[HSE12s] CeAgPb (space group P6_3mc): calculated VBM–CBM gap = 0.00 eV
[r²SCAN-L] ZrIrNi (space group P2_1/m): calculated VBM–CBM gap = 0.00 eV
[evGW0@PBEsol] 3R-AgInO2: calculated VBM–CBM gap = 1.58 eV; vs measured: band gap 2.1 eV (3-layer polytype, powder, diffuse reflectance)
[N12-SX] CdAl4As4Se (space group R3m), (11-20)-oriented surface, d_slab = 4.0 Å: calculated VBM–CBM gap = 2.81 eV